Computed values

α-quartz silicon dioxide, at 4.5 gigapascals
functional: LDA
volume: 11.2 Å³/atom
experiment: SiO2 (P3221) at ambient pressure: volume = 12.56 Å³/atom (diffraction)

AlInO₃ [Pm3̄m, No. 221], at 3 gigapascals
functional: MACE-MPA-0 (machine-learned potential)
volume: 10.2 Å³/atom

K₃NbO₈ [I4̄2m, No. 121]
functional: MACE-MPA-0 (machine-learned potential)
volume: 16.3 Å³/atom

4H-germanium
functional: r2SCAN
volume: 22.8 Å³/atom
experiment: Ge (Fd-3m): volume = 22.64 Å³/atom (298 K, diffraction)

BiCl₆K₃ [Fm3̄m, No. 225]
functional: r2SCAN
volume: 35.4 Å³/atom

GaAlP2 [P-4m2], +1.5% uniaxial strain along [001]
functional: LDA
volume: 20.2 Å³/atom

InO₆Sr₂Ta [C2/m, No. 12]
functional: MACE-MPA-0 (machine-learned potential)
volume: 13.9 Å³/atom
experiment: volume = 13.61 Å³/atom (diffraction)

BiSbSeTe₂ [P2/m, No. 10]
functional: MACE-MPA-0+D3(BJ) (machine-learned potential)
volume: 31.1 Å³/atom

AlAsGa₅P₅ [Cm, No. 8], +1% biaxial strain parallel to (001)
functional: GFN1-xTB (tight binding)
volume: 23.9 Å³/atom

A-type gadolinia
functional: PBEsol
volume: 13.9 Å³/atom
experiment: Gd2O3 (Ia-3): volume = 15.70 Å³/atom (diffraction)

TaNO [C2/m], -1.6% biaxial strain in the (001) plane
functional: PBEsol
volume: 13.1 Å³/atom
experiment: unstrained TaNO (C2/m): volume = 13.51 Å³/atom (diffraction)

rock-salt InSe [Fm-3m]
functional: r2SCAN
volume: 25.1 Å³/atom

NiAs-type manganese(II) telluride, +0.8% biaxial strain parallel to (0001)
functional: SevenNet-0 (machine-learned potential)
remark: doubtful: it relaxed to a cell whose proportions differ from the given one's by over 8%
volume: 23.1 Å³/atom
experiment: unstrained MnTe (P63/mmc): volume = 25.25 Å³/atom (diffraction)

8H-silicon carbide [P6₃mc, No. 186], P63mc before relaxation
functional: r2SCAN
volume: 10.3 Å³/atom
experiment: volume = 10.34 Å³/atom (8-layer polytype, diffraction)

Al₃AsInN₃ [P3m1, No. 156], +3% biaxial strain parallel to (0001)
functional: PET-MAD-S 1.6 (machine-learned potential)
volume: 14.7 Å³/atom

CdPbSSe [R3m, No. 160], +0.5% biaxial strain parallel to (112̄0)
functional: PBEsol
volume: 24.0 Å³/atom

Pb2TiSnO6 [Pmm2]
functional: PBEsol
volume: 13.1 Å³/atom

BInN₂ [Pmm2, No. 25]
functional: r²SCAN+D3(BJ)
volume: 13.5 Å³/atom

BaSrZr2O6 [P4/mmm]
functional: PET-OMat-S (machine-learned potential)
volume: 14.9 Å³/atom

CrO₆Te [P4/mbm, No. 127]
functional: PET-OMat-S (machine-learned potential)
volume: 13.1 Å³/atom

CaMnO₆SrZr [Pmmm, No. 47]
functional: PBEsol
volume: 12.2 Å³/atom

CsF₆NaRbSc [P4₂/mmc, No. 131]
functional: PET-MAD-S 1.6 (machine-learned potential)
volume: 16.4 Å³/atom

AlAsGa₂Sb₂ [P3m1, No. 156]
functional: r2SCAN
volume: 26.8 Å³/atom

aluminium phosphate [I4̄2m, No. 121]
functional: PBE+D3(BJ)
volume: 12.2 Å³/atom
experiment: AlPO4 (P3121): volume = 12.86 Å³/atom (diffraction)